Calculated properties

A (001)-oriented surface of SrPd5Bi2 [Immm, orthorhombic] (film 17.2 angstroms in thickness) was studied in r²SCAN+SOC, where its E_vac − EF equals 4.2 eV.
Cs2NbCl4Br2 [I4/mmm, tetragonal] was studied in r2SCAN, where its E_form equals -1.8 eV atom⁻¹.
A (11-20)-oriented surface of KTlO2 [R-3m, rhombohedral] (film 5.2 angstroms in thickness) was studied in LDA, where its IP equals 4.9 eV.
A neutral gallium-on-indium antisite (Ga_In) in ordered In0.125Ga0.25Al0.625N [P3m1, trigonal] (64-atom host supercell) was studied in r2SCAN, where its average outward displacement of the defect's nearest neighbors equals -0.144 Å and its maximum host-atom displacement Δr_max equals 0.189 Å.
Ba2Mg2Sb2O [P63/mmc] was studied in r2SCAN, where its lattice parameter a equals 4.790 Å and its lattice parameter c equals 20.21 Å.
Si2OSe3 [C2/m] was studied in rVV10, where its effective mass of electrons equals 0.87 mₑ.
The (100) surface of HfRhNiZn [I-4m2] (6.0 Å film) was studied in TASK, where its calculated E_gap equals 0.0 eV.
TiPdCuIn [F-43m, cubic] was studied in TASK, where its electronic density of states near the Fermi level (within about 0.2 eV) equals 0.455 states/eV per atom and its average electron speed at the Fermi level equals 3.753 10⁵ m/s.
A tin substitutional on aluminum (Sn_Al) (site 1 of 4) in CuAl3 [R-3m, rhombohedral] (site fraction 1/24) was studied in r²SCAN+SOC, where its electronic density of states near the Fermi level (within about 0.4 eV) equals 0.364 states/eV per atom.
A zirconium substitutional on calcium (Zr_Ca) in CaCo4P2 [P42/mnm, tetragonal] (site fraction 1/4) was studied in LDA (remark: doubtful: it includes the strain energy of another functional's geometry), where its substitution energy equals -0.9 eV.
A silver substitutional on nickel (Ag_Ni) (next to 3 Al and 9 Ni) in Ni2CuAl [R-3m, rhombohedral] (25% Ag substitution) was studied in PBEsol, where its electronic density of states near the Fermi level (within about 0.4 eV) equals 0.924 states/eV per atom, its spin polarization near the Fermi level equals -17.45 %, its total spin magnetic moment of the cell equals 0.531 μB and its largest local magnetic moment (spin contribution) equals 0.297 μB.
A (010)-oriented surface of VMo2 [Cmcm, orthorhombic] (film 13.0 angstroms in thickness) was studied in r²SCAN+D3(BJ), where its E_vac − EF equals 4.6 eV.
Within DD-r²SCANH, TiBr2 [Cm, monoclinic] is found to have a calculated E_gap of 1.1 eV.
Zr2CoGa3 [P63/mmc] was studied in PBEsol, where its E_form equals -0.6 eV atom⁻¹.
A neutral tantalum monovacancy (V_Ta) in Ta2WRu9 [P4/mmm, tetragonal] (48-atom host supercell) was studied in v2-sregTM, where its electronic density of states near the Fermi level (within about 0.4 eV) equals 1.101 states/eV per atom.
A neutral Br vacancy in La5Sn3Br [P63/mcm] (36-atom cell) was studied in optPBE-vdW, where its electronic density of states near the Fermi level (within about 0.4 eV) equals 0.923 states/eV per atom.
Pb6SbSnS8 [P1, triclinic] (intermediate pair) was studied in r2SCAN (remark: doubtful: it includes the strain energy of another functional's geometry), where its binding energy Eb of the defect pair (negative for attraction) equals -0.231 eV.
Ti3FeCoIr [I4/mmm] was studied in r²SCAN+rVV10 (remark: doubtful: it includes the strain energy of another functional's geometry), where its E_form equals -0.6 eV atom⁻¹.
A (110)-oriented surface of low-cristobalite AlPO4 [C2221, orthorhombic] (film 5.1 angstroms in thickness) was studied in PET-OMAD-S (machine-learned potential), where its surface energy per unit area equals 0.6 J m⁻².
Within v2-sregTM, a (10-10)-oriented surface of Bi2AsTe [R-3m, rhombohedral] (film 7.8 angstroms in thickness) (remark: doubtful) is found to have an electronic density of states near the Fermi level (within about 0.2 eV) of 0.477 states/eV per atom.
Within r2SCAN, a neutral O vacancy (site 7 of 8) in CdZnO2 [Cm] (32-atom cell, from the pure elements) is found to have a formation enthalpy of 2.5 eV.
Within PBEsol+DMFT, YNiP2 [I-4m2, tetragonal] is found to have a maximum long-time d-shell magnetic moment in the paramagnetic phase of 0.026 μB, a largest equal-time local magnetic moment of any d shell of 0.985 μB and a mass enhancement m*/m of 1.082.
Within PBEsol, Bi substituting for Sb in MnSb2O6 [P-31m] (16.7% Bi) is found to have a calculated energy of the lowest unoccupied state relative to the highest occupied state of 0.000 eV.
A (110)-oriented surface of V4W3Cr [P4/mmm, tetragonal] (film 8.5 angstroms in thickness) was studied in WC (remark: doubtful: it includes the strain energy of another functional's geometry), where its surface energy per unit area equals 3.3 J m⁻².
Within MACE-MPA-0 (machine-learned potential), TiAl2Cu2 [R-3m, rhombohedral] is found to have an average volume per atom of 14 A^3/atom.
MgO was studied in WC, where its optical transition energy (median) equals 11.23 eV.
The (10-10) surface of PtAg5 [P-62m] (8.5 Å film) was studied in r2SCAN, where its electronic density of states near the Fermi level (within about 0.2 eV) equals 0.288 states/eV per atom.
The (010) surface of Pt5Ni [Cmmm] (17.4 Å film) was studied in PBEsol+DMFT, where its maximum long-time d-shell magnetic moment in the paramagnetic phase equals 0.512 μB, its largest equal-time local magnetic moment of any d shell equals 1.065 μB and its mass enhancement m*/m equals 1.392.
Within r2SCAN, ordered Cs2Te2.5Se0.5 [Cm, monoclinic] is found to have a mean Te NN distance of 2.716 Å and a mean Se NN distance of 2.606 Å.
A calcium substitutional on magnesium (Ca_Mg) (site 3 of 3) in Mg5Y3 [Cmmm, orthorhombic] (site fraction 1/20) was studied in r2SCAN, where its lattice parameter a equals 7.750 Å, its lattice parameter b equals 10.63 Å, its lattice parameter c equals 5.237 Å, its average of the 14 shortest interatomic distances from the doping site equals 3.533 Å and its lattice volume change on a per-atom basis equals 1.776 %.
A (100)-oriented surface of PtSbAs [P21/c, monoclinic] (film 12.5 angstroms in thickness) was studied in PBEsol, where its E_vac − EF equals 4.8 eV.
A phosphorus substitutional on copper (P_Cu) in chalcopyrite CuAlTe2 (site fraction 1/8) was studied in PBE0-1/3 (remark: doubtful), where its calculated widest gap in the density of states around EF equals 1.517 eV and its calculated energy of the lowest unoccupied state relative to the highest occupied state equals 1.517 eV. As measured, undoped CuAlTe2 (I-42d) has a band gap of 2.18 eV (single crystal, 80 K, absorption edge from transmission and reflection).